DFT (r2SCAN) predicts that the B<sub>i</sub> defect in Hf3 N2 Zr1 [No. 12] has a B–host binding energy for a single guest atom of 1.09 eV, an excess volume of the cell with one added B atom over the pristine cell of 4.5 Å3 and a total magnetic moment of the cell with one extra B atom relative to the pristine cell of 0.00 Bohr magnetons.
DFT (r2SCAN) gives Nb1 Ni4 P4 Ti4 [No. 87] a magnetic moment per atom of 0.00 μB per atom.
DFT (r2SCAN) predicts that La2 Sn1 Zn5 [No. 63] has an average vacancy-set energy of 1.53 eV.
DFT (r2SCAN) predicts that a dilute As dopant in C4 Nb1 Ta4 [No. 87] has an arsenic heat of solution of 3.03 eV, an As solution enthalpy at saturation of 4.03 eV and an As-induced volume change per dopant atom of 13.4 Å3.
r²SCAN+rVV10 predicts that Ga1 Nd1 Si1 [No. 109] has a compression modulus of 92 GPa.
DFT (r2SCAN) predicts that Fe5 Pd7 [No. 12] has a formation energy per atom of -0.11 eV/atom.
DFT (r2SCAN) gives Al1 Zn3 Zr2(100) surface [No. 25] a γ<sub>surf</sub> of 1.81 J/m2.
DFT (r2SCAN) gives monoclinic wolframite-type CuWO<sub>4</sub> [No. 13] an average volume per atom of 10.9 Å³ per atom. Experimentally, CuWO4 (P-1) has a volume of 11.02 Å³/atom (diffraction).
DFT (r2SCAN) gives the neutral v<sub>Cu</sub> defect in Cu4 S4 Zr1 [No. 121] (in the copper-rich limit) an energy of formation of 0.39 eV.
DFT (r2SCAN) predicts that Be1 P2 Sr2(130) surface [No. 36] has an IP of 3.31 eV.
hybrid DFT (HSE06) predicts that Al4 B6 O15 [No. 146] has a calculated direct band gap of 7.93 eV, a theoretical density of 2.79 g/cm^3 and an energy relative to competing phases of -5 meV per atom.
DFT (r2SCAN) predicts that B1 Ge2 Sb1(211) surface [No. 122] has a γ<sub>surf</sub> of 0.99 J/m2.